Simulation summary

vdW-DF predicts that AgRbLi2Te2 [P4mm] has an average volume per atom of 31.5 A^3/atom.
r²SCAN+rVV10 gives rock-salt SrO [Fm3̄m, No. 225] an average volume per atom of 17.1 A^3/atom. As measured, SrO (Fm-3m) has a volume of 17.19 Å³/atom (298 K, diffraction).